DFT results

Within PET-OMat-S (machine-learned potential), SnSi11 in Cm is found to have a GH of 54.60 GPa, a polycrystalline Young's modulus (Hill) of 133.5 GPa, a Poisson's ratio (Voigt–Reuss–Hill average) of 0.223, an estimated Vickers hardness (empirical correlation) of 8.244 GPa, a polycrystalline longitudinal elastic wave velocity vl of 7.450 km/s and a shear sound speed (polycrystalline) of 4.450 km/s.

monoclinic AgCuAl₂ in P2/m (+2.4% biaxial strain in the (001) plane, other dimensions held) was studied in PET-OMAD-S (machine-learned potential), where its energy difference ΔE with respect to the unstrained lattice equals 11.17 meV per atom and its avg. in-plane stress (+ = tension) equals 4.606 GPa.

rhombohedral ordered W₀.₇₅Mo₀.₂₅ in R3̄m (+2.4% biaxial strain in the (11-20) plane) was studied in DFT-PBE, where its DOS near EF (about ±0.2 eV) equals 0.507 states/eV per atom, its Fermi velocity averaged over the Fermi surface equals 7.238 10⁵ m/s, its energy difference ΔE with respect to the unstrained lattice equals 27.12 meV per atom and its avg. in-plane stress (+ = tension) equals 10.89 GPa.

A sheet of TlI (+0.5% biaxial strain in its plane) was studied in DFT (LDA), where its calculated lowest direct band-gap energy E_dir equals 2.420 eV.

MoZrS4 in Cmmm was studied in PET-OMAD-S (machine-learned potential), where its formation energy from the elements equals -0.94 eV per atom.

orthorhombic HfSn₃O₈ in Cmmm (-1% biaxial strain in the (001) plane) was studied in DFT-PBE, where its energy difference ΔE with respect to the unstrained lattice equals 2.548 meV per atom and its avg. in-plane stress (+ = tension) equals -2.973 GPa.

cubic boron nitride (+2% biaxial strain in the (001) plane, other dimensions held) was studied in MACE-MPA-0 (machine-learned potential), where its energy difference ΔE with respect to the unstrained lattice equals 13.88 meV per atom and its avg. in-plane stress (+ = tension) equals 18.49 GPa.

Cd3ZnS2Se2 in Pm was studied in DFT (r2SCAN), where its electron effective mass equals 0.13 mₑ.

anatase-type zirconia was studied in SevenNet-0 (machine-learned potential), where its wavenumber of the lowest-lying optical phonon at the Brillouin zone centre (negative if imaginary) equals 130.8 cm⁻¹.

Within DFT (LDA), tetragonal PbSnSeTe in P4/mmm (at 4 GPa) is found to have a unit-cell edge length a of 4.260 Å, a unit-cell parameter c of 5.998 Å, a volumetric mass density of 8.123 g/cm3, a nearest-neighbor distance averaged over all atoms of 2.999 Å, a shortest Te nearest-neighbour distance of 2.999 Å and a longest center-to-vertex distance in the Te coordination polyhedron of 3.012 Å.

Within DFT (LDA), trigonal HfTaMoC₃ in P3̄m1 (at 5 GPa) is found to have a DOS near EF (about ±0.4 eV) of 0.350 states/eV per atom.

MnV2RuO6 in R3 was studied in DFT (r2SCAN), where its net spin moment equals 0.70 μ_B/atom.

L10-ordered PdFe was studied in DFT-PBE, where its DOS near EF (about ±0.2 eV) equals 0.579 states/eV per atom, its Fermi velocity averaged over the Fermi surface equals 5.141 10⁵ m/s, its spin polarization around the Fermi energy equals -55.31 % and its maximum atom-resolved spin moment equals 2.884 Bohr magnetons. In the lab, it shows an ordered moment of 3.01 μB (for Fe, extrapolated from room temperature to 0 K, by neutron diffraction).

Within PBEsol+SOC, hcp Cd in P63/mmc is found to have a DOS near EF (about ±0.2 eV) of 0.221 states/eV per atom and a Fermi velocity averaged over the Fermi surface of 13.81 10⁵ m/s.

Within SevenNet-0 (machine-learned potential), hexagonal tungsten trioxide in P6/mmm is found to have an energy relative to the P4̄21m phase of 6.49 meV per atom.

trigonal ordered HgS₀.₂₅Se₀.₂₅Te₀.₅ in P3m1 (+2.4% uniaxial strain along [0001]) was studied in DFT-PBE, where its calculated energy gap equals 0.00 eV.

trigonal ordered In₀.₁₂₅Ga₀.₈₇₅Te in P3m1 was studied in PBE+D3(BJ), where its volume equals 30.4 Å³ per atom.

Within DFT-PBEsol, zinc blende tantalum carbide is found to have a DOS near EF (about ±0.2 eV) of 0.360 states/eV per atom and a Fermi velocity averaged over the Fermi surface of 6.934 10⁵ m/s.

orthorhombic Pd₃AlPb₂Br₂ in Imm2 (on the lattice of Pd3AlPb2I2) was studied in rev-vdW-DF2, where its nearest-neighbor distance averaged over all atoms equals 2.718 Å and its Br-site bond distance averaged over the first neighbor shell equals 2.830 Å.

Within DFT-PBE, orthorhombic Ta₂NbCN₂ in Amm2 is found to have a calculated energy gap of 0.00 eV.

Within DFT-PBEsol, trigonal Hf₂WSiC₄ in P3m1 (at 4 GPa) is found to have a calculated energy gap of 0.00 eV.

Within DFT-PBE, hcp Fe in P63/mmc (-3% uniaxial strain along [11-20]) (remark: doubtful) is found to have a calculated energy gap of 0.00 eV. When unstrained Fe (Im-3m) is measured, the band gap is 0 eV (a metal, no gap).

trigonal NbMoN₂ in P3̄m1 (-4.5% uniaxial strain along [0001], other dimensions held) was studied in DFT-PBEsol, where its DOS near EF (about ±0.2 eV) equals 0.363 states/eV per atom, its Fermi velocity averaged over the Fermi surface equals 6.362 10⁵ m/s, its energy difference ΔE with respect to the unstrained lattice equals 58.46 meV per atom and its uniaxial stress σ (positive in tension) equals -42.22 GPa.

Within DFT-PBEsol, monoclinic Sc₄In₃YN₈ in Pm is found to have a volume of 12.1 Å³ per atom.

tetragonal LiSrGaP₂ in I4̄m2 was studied in GW (G0W0 from PBE), where its calculated energy gap equals 1.24 eV.

Within DFT-PBE, monoclinic TiVO₄ in Cm (-1.2% biaxial strain in the (010) plane) is found to have a maximum atom-resolved spin moment of 0.717 Bohr magnetons, an energy difference ΔE with respect to the unstrained lattice of 3.528 meV per atom and an avg. in-plane stress (+ = tension) of -3.928 GPa.

cubic copper nitride (Cu₃N) in Pm3̄m (-1.2% uniaxial strain along [001]) was studied in PET-MAD-S 1.6 (machine-learned potential) (remark: without LO-TO splitting), where its highest-frequency Γ mode without LO–TO splitting equals 728 cm⁻¹. When Cu3N (cubic anti-ReO3, Pm-3m) is measured, the highest zone-centre phonon is 629.1 cm⁻¹ (film, FTIR reflectivity and transmissivity).

tetragonal B₂NAs in P4̄m2 (+1% biaxial strain in the (110) plane) was studied in DFT-PBEsol (remark: doubtful: differences from other cells or methods may come from unequal k-meshes, smearings or other settings; without LO-TO splitting), where its highest-frequency Γ mode without LO–TO splitting equals 831 cm⁻¹.

Within PBE+D3, CsCl-type AgCd is found to have a DOS near EF (about ±0.2 eV) of 0.252 states/eV per atom and a Fermi velocity averaged over the Fermi surface of 15.63 10⁵ m/s.

TaRuAlCo in Pmmm was studied in DFT (r2SCAN), where its net spin moment equals 0.25 μ_B/atom.

Within hybrid DFT (HSE06), 1T-hafnium diselenide in P3̄m1 is found to have a calculated lowest direct band-gap energy E_dir of 2.131 eV. As measured, HfSe2 (P-3m1) has a smallest direct gap of 2.02 eV (1T, reflectivity).

Within DFT-PBEsol, hexagonal manganese diboride (MnB₂) in P6/mmm (-1.5% biaxial strain in the (0001) plane) is found to have a net spin moment of 0.00 μ_B/atom. Measurements on unstrained MnB2 (AlB2 type, P6/mmm) find a saturation moment per atom of 0.0833 μB (bulk magnetic measurements).